Computed values

According to WC, chalcopyrite GaLiTe2 has a calculated energy gap of 1.67 eV. When GaLiTe2 (I-42d) is measured, the band gap is 2.41 eV.
According to PBEsol+D3, CuKS (No. 62) has a calculated energy gap of 2.08 eV.
At the vdW-DF-C09 level, ZnNb2Hf2(101) surface (No. 139) (film 9.8 angstroms in thickness) shows a calculated energy gap of 0.00 eV.
At the GGA-PBEsol level, AuHfN(11-20) surface (No. 166) (film 10.5 angstroms in thickness) (remark: doubtful: the gap is so narrow that the bands may be crossed or inverted) shows a calculated energy gap of 0.03 eV.
At the sX-LDA level, the (010) surface of Ga3Al2P4Sb (Imm2) (7.9 Å film) shows a calculated energy gap of 0.87 eV.
At the r2SCAN+D3(BJ) level, Zn3AsPO8 (P1) shows a calculated energy gap of 3.23 eV.
According to r²SCAN, BiInO2(11-20) surface (No. 166) (film 8.4 angstroms in thickness) has a calculated energy gap of 0.00 eV.
According to HSE, VTc (Pm-3m) has a calculated energy gap of 0.00 eV.